Computed values

compound	space group	case	theory	remark	result	observed
ordered Cd<sub>0.75</sub>Zn<sub>0.25</sub>Te	#121	-	HSE06, with r2SCAN's spin-orbit correction	-	calculated energy gap of the cell's light-absorbing material 1.45 eV	-
CaIn<sub>2</sub>Cl<sub>4</sub>	#55	-	DFT-HSE06	-	calculated bandgap 2.98 eV	-
GaSnO<sub>3</sub>	#162	-	DFT-PBEsol	-	shear modulus G 38 GPa; Young modulus 100 GPa	-
Ta3Nb2B6	Amm2	-	DFT-r2SCAN	-	bulk modulus B<sub>0</sub> 296 GPa	-
Sc<sub>3</sub>SnB	#221	-	the RPA on formation and cohesion (on r2SCAN's orbitals)	from white Sn	RPA-calculated E<sub>form</sub> -0.67 eV per atom	-
(11-24) Ni<sub>2</sub>Ge surface	#194	ISPIN = 1	DFT-r2SCAN	-	surface energy σ 1.62 J/m2	-
Y12Co6Te	Im-3	-	DFT-r2SCAN	-	maximum magnetic moment on an individual atom 0.96 μB; magnetisation μ<sub>0M</sub> 0.05 T; magnitude of the spin polarization at the Fermi level 56 %; energetic preference for ferromagnetism over the lowest-lying alternative ordering 6 meV per magnetic atom	-
delafossite CuFeO2	R-3m	-	r2SCAN+U+rVV10	-	maximum magnetic moment on an individual atom 4.00 μB; magnetisation μ<sub>0M</sub> 0.00 T; energetic preference for ferromagnetism over the lowest-lying alternative ordering -10.6 meV per magnetic atom	ordered moment 4.4 μB (for Fe, by neutron diffraction), saturation moment per atom 1.25 μB (delafossite, rhombohedral, powder, in a saturating field, 8 K, pulsed-field magnetization)
CuTaS3	Pnma	-	HSE06+D3	-	calculated bandgap 1.15 eV	optical gap 1.0 eV (roughly, at an unstated temperature, by diffuse reflectance, on a powder)
(N2H6)(AsF3)F2	Pnn2	-	DFT-r2SCAN	-	shear modulus G 10 GPa; Young modulus 25 GPa	-
ZrTi<sub>2</sub>C<sub>3</sub>	#164	-	DFT-r2SCAN	-	cell volume per atom 11.1 Å³/atom	-
ScCoGa<sub>4</sub>	#63	-	DFT-r2SCAN	-	formation enthalpy -0.40 eV per atom	-